First-principles data

With DFT (PBEsol), we obtain for Ca4H6BrCl (space group #12) (ε_biax = +1.5% in the (010) plane, all other strains zero) an energy difference ΔE with respect to the unstrained lattice of 2.043 meV atom⁻¹ and a mean in-plane stress (negative in compression) of 1.501 GPa.
Calculations on CsYW2O8 (space group #164) with DFT (PBEsol) yield an average volume per atom of 21.3 Å³/atom.
With DFT (PBEsol), we obtain for Cd7S5Te2 (space group #160) a formation enthalpy of -0.53 eV per atom.
Calculations on RbPbSbCl6 (space group #149) (pressurized to 1 GPa) with HSE06 hybrid DFT yield a calculated minimum direct band gap of 3.789 eV.
In the lab, unstrained TiGe2 (Fddd) shows a volume of 15.97 Å³/atom (diffraction). Calculations on C54 TiGe2 (space group Fddd) (-1% uniaxial strain along [001]) with r2SCAN meta-GGA yield an average volume per atom of 15.8 Å³/atom.
With mBEEF, we obtain for Ti3MoIr2 (space group #65) an average volume per atom of 14.7 Å³/atom.
Calculations on Mg3ZnO4 (space group #123) (uniaxial [100] strain of -4.5%) with vdW-DF-cx yield a calculated energy gap of 2.72 eV.
With HSE06 hybrid DFT, we obtain for B1 AlN (remark: doubtful: it includes the strain energy of another functional's geometry) an energy relative to wurtzite of 156.6 meV atom⁻¹.
Calculations on Cd3BeN2O (space group P4/mmm) with r2SCAN meta-GGA yield a calculated energy gap of 0.00 eV.
With WC, we obtain for ZrTi3Si4 (space group Cm) an average volume per atom of 15.4 Å³/atom.
Calculations on Sr3Ag2Cd2P4 (space group P-3m1) with HSE06 hybrid DFT yield a calculated minimum direct band gap of 0.713 eV, a shear modulus (VRH average) of 38.22 GPa, an aggregate Young's modulus Y (VRH) of 94.29 GPa, a stiffness matrix element C11 of 129.4 GPa, a stiffness matrix element C12 of 42.04 GPa and a stiffness matrix element C13 of 28.50 GPa.
With HSE12, we obtain for HfNi6Sn (space group #187) a calculated energy gap of 0.00 eV.
With vdW-DF2, we obtain for HgSiF6 (space group R-3) an average electron effective mass of 0.65 m₀.
With HSE06+BSE, we obtain for CdIn2HfO6 (space group R3) (on the lattice of CdIn2GeO6) a n(589 nm) with excitonic effects of 2.095.
With DFT (PBEsol), we obtain for InAlP2 (space group #156) (biaxially strained by -1.5% in the (0001) plane) (remark: without LO-TO splitting) a highest-frequency Γ mode without LO–TO splitting of 417 cm^-1.
With r2SCAN meta-GGA, we obtain for Sr2SnPbBr8 (space group C2/m) an average electron effective mass of 0.71 m₀.
Calculations on Ga4AlPSb4 (space group R3m) with HISS (remark: doubtful) yield a calculated energy gap of 0.24 eV.
With DFT (PBEsol), we obtain for Ta5V (space group #65) (biaxially strained by +0.75% in the (010) plane) an electronic density of states near the Fermi level (within about 0.2 eV) of 1.452 states/eV per atom, an energy difference ΔE with respect to the unstrained lattice of 1.608 meV atom⁻¹ and a mean in-plane stress (negative in compression) of 1.913 GPa.
Calculations on YHfAl6 (space group P-6m2) with PET-OMat-S (machine-learned potential) yield a formation enthalpy of -0.36 eV per atom.
Calculations on ZrOsSi (space group #189) (in the ZrOsGe lattice) with r2SCAN meta-GGA yield an average nearest-neighbor distance of 2.621 angstrom and a mean distance d_avg of the 9 nearest atoms from the Si site of 2.683 angstrom.
Calculations on ZnMg3S3Se (space group #160) (ε_biax = +1.5% in the (11-20) plane, all other strains zero) with DFT (PBEsol) yield a calculated energy gap of 1.93 eV.
Calculations on TaMoInC (space group #164) with MACE-MPA-0 (machine-learned potential) yield a lowest zone-center optical phonon frequency (negative if imaginary) of 49.96 cm^-1.
Calculations on SrLiBi (space group P63/mmc) with DFT (PBEsol) yield an average volume per atom of 28.6 Å³/atom.
Calculations on TlIn3H4S4 (space group P1) with DFT-LDA yield a hole effective mass m_h* harmonically averaged over directions of 1.305 m₀.